DFT results

[r2SCAN meta-GGA] tetragonal lead bismuth tantalum oxide Pb2BiTaO6 [P4/mmm], at 4 GPa: unit-cell parameter a = 4.194 Å, cell parameter along the c axis = 8.420 Å, density ρ = 10.09 g/cm3, average nearest-neighbor distance = 2.214 Å, shortest Bi–neighbor distance in the first coordination shell = 2.097 Å, largest Bi–ligand distance in the first coordination shell = 2.288 Å
[rev-vdW-DF2] tetragonal intermetallic TaCo2Al5 [I4/mmm], at 6 GPa: calculated band-gap energy = 0.00 eV
[SevenNet-l3i5 (machine-learned potential)] rhombohedral Sc2TeSe [R3m], R3m order with 40% unlike pairs: cell volume per atom = 23.1 Å³/atom
[r2SCAN meta-GGA] rhombohedral Hg2Zn5S5Se2 [R3m]: calculated band-gap energy = 1.08 eV
[HISS] tetragonal intermetallic LiY2Cu2 [P4/mbm], at 2 GPa: calculated band-gap energy = 0.00 eV
[MS0] C13H12Cl2N2OZn [P-1], at 2 GPa: electron effective mass = 4.79 m_e
[MACE-MPA-0 (machine-learned potential)] tetragonal intermetallic TiAg5 [P4/mmm]: Hill-averaged shear modulus GH = 25.70 GPa, Hill Young's modulus EH = 70.15 GPa, stiffness matrix element C11 = 128.5 GPa, stiffness matrix element C12 = 49.47 GPa, stiffness matrix element C13 = 78.49 GPa, stiffness matrix element C33 = 111.3 GPa
[BLYP] tetragonal intermetallic RuPt3Al4 [P4/mmm] (remark: doubtful: it includes the strain energy of another functional's geometry): E_form = -0.88 eV/atom
[r2SCAN meta-GGA] orthorhombic Ti3Ni4Ge2Si2 [Immm], +2% biaxial strain in the (001) plane: cell volume per atom = 13.6 Å³/atom
[SevenNet-0 (machine-learned potential)] monoclinic intermetallic CoMn2Ni6 [C2/m]: cell volume per atom = 11.1 Å³/atom
[HSE06 hybrid DFT] rhombohedral lithium lutetium sulfide LiLuS2 [R-3m], -4.5% biaxial strain in the (0001) plane: cell volume per atom = 18.2 Å³/atom
[PET-OMat-S (machine-learned potential)] rhombohedral LaInSeTe [R3m]: K0 = 25 GPa
[SCAN+rVV10] Cr5B3 [I4/mcm], +1.5% biaxial strain in the (001) plane, other dimensions held: near-Fermi-level density of states (DOS, window half-width ≈ 0.4 eV) = 0.762 states/eV per atom, energy difference ΔE with respect to the unstrained lattice = 9.125 meV atom⁻¹, mean in-plane stress (negative in compression) = 10.83 GPa
[RPA@r2SCAN] tetragonal hafnium chromium nitride HfCrN [P4/nmm]: E_form = -1.17 eV/atom
[r2SCAN-L] monoclinic intermetallic Sc2Hf2Pd9Pt3 [Cm] (remark: doubtful: it includes the strain energy of another functional's geometry): E_form = -0.91 eV/atom
[PET-MAD-S 1.6 (machine-learned potential)] Si [Ia-3]: cell volume per atom = 18.4 Å³/atom [experimental value: volume = 18.26 Å³/atom (diffraction)]
[TM] trigonal Cd7HgSe7Te [P3m1] (remark: doubtful: it includes the strain energy of another functional's geometry): E_form = -0.44 eV/atom
[PET-OMat-S (machine-learned potential)] Ga5Al3N6As2 [Cm]: K0 = 128 GPa
[TASK] chalcopyrite-type zinc silicon phosphide, +1.6% biaxial strain in the (001) plane: electron effective mass = 0.37 m_e [experimental value: unstrained ZnSiP2 (I-42d): electron mass = 0.4 m_e (single crystal)]
[PET-OMAD-S (machine-learned potential)] orthorhombic gold lithium sulfide AuLiS [Cmcm] (remark: without LO-TO splitting): ω_max(Γ) = 372 cm-1
[DFT (PBEsol)] tetragonal lead cadmium selenide Pb3CdSe4 [I4/mmm], I4/mmm order: E_form = -0.49 eV/atom
[r2SCAN meta-GGA] orthorhombic intermetallic Nb2Ru5Ni [Pmmm]: near-Fermi-level density of states (DOS, window half-width ≈ 0.2 eV) = 0.887 states/eV per atom
[r2SCAN meta-GGA] cubic strontium tin sulfide Sr3SnS4 [Pm-3m]: stiffness matrix element C44 = 23.11 GPa, Voigt-Reuss-Hill Poisson ratio ν_VRH = 0.251, isotropic aggregate VP = 4.981 km s⁻¹, polycrystalline transverse sound velocity = 2.871 km s⁻¹, Debye temperature from elastic wave velocities = 316.8 K
[r2SCAN meta-GGA] tetragonal intermetallic Ti5MoCo4 [P4/mmm], +1.5% biaxial strain in the (001) plane: unit-cell parameter a = 3.077 Å, cell parameter along the c axis = 14.52 Å, density ρ = 6.899 g/cm3, average nearest-neighbor distance = 2.595 Å, shortest Ti–neighbor distance in the first coordination shell = 2.551 Å, largest Ti–ligand distance in the first coordination shell = 3.086 Å
[HSE06 hybrid DFT] cubic Ag2HfTeO6 [Fm-3m]: cell volume per atom = 12.4 Å³/atom
[TPSSh] orthorhombic SnGeSe2 [Imma] (remark: doubtful: it includes the strain energy of another functional's geometry): relative energy vs. R-3m ordering = 5.387 meV atom⁻¹
[HSE06@PBE] bismuth oxyiodide, isolated sheet, +1.5% biaxial strain in its plane: E_vac − E_CBM = 4.78 eV
[DFT-LDA] orthorhombic intermetallic AlZrSc5Sn [Amm2], on the lattice of MgZrSc5Sn: near-Fermi-level density of states (DOS, window half-width ≈ 0.2 eV) = 1.699 states/eV per atom
[r2SCAN meta-GGA] RuCoSi [P4/nmm] (remark: doubtful): cell volume per atom = 12.2 Å³/atom
[r2SCAN+D3(BJ)] triclinic CH3N3O2S [P-1]: cell volume per atom = 11.1 Å³/atom [experimental value: volume = 11.45 Å³/atom (120 K, diffraction)]
[EAM (force field)] rhombohedral intermetallic Co4NiAg3 [R-3m]: stiffness matrix element C44 = 42.94 GPa, Voigt-Reuss-Hill Poisson ratio ν_VRH = 0.354, isotropic aggregate VP = 4.804 km s⁻¹, polycrystalline transverse sound velocity = 2.282 km s⁻¹, Debye temperature from elastic wave velocities = 319.8 K
[r2SCAN meta-GGA] tetragonal intermetallic Cd4Cu3 [I4/mmm]: K0 = 87 GPa